- Ni2SiY2 (Immm): hybrid DFT (HSE06) density of states within about 0.2 eV of the Fermi level 0.484 states/eV per atom
- chalcopyrite ZnGeAs2 (I-42d), +2.4% biaxial strain in the (001) plane: hybrid DFT (HSE06) volume 23.4 Å³ per atom [experimental value: unstrained ZnGeAs2 (I-42d): volume = 22.40 Å³/atom (diffraction)]
- AsCaPd2Si (I4mm): r2SCAN+rVV10 volume 17.8 Å³ per atom
- GeS (Cmcm): vdW-DF-C09 calculated band gap 0.00 eV [experimental value: GeS (Pnma): band gap = 1.6 eV]